At the a hybrid's calculation of manganese's light (HSE06 ΔSCF on r2SCAN+U's structure, scaled to measurement) level, tetragonal TlCdF3 (P4/nmm) shows a photon energy of Mn(II) emission of 2.19 eV.
According to r2SCAN, monoclinic Ca2TiSiO6 (P21/c) has a V/N of 10.1 Å³/atom. Measurements on Ca2TiSiO6 (Fm-3m) find a volume of 10.17 Å³/atom (diffraction).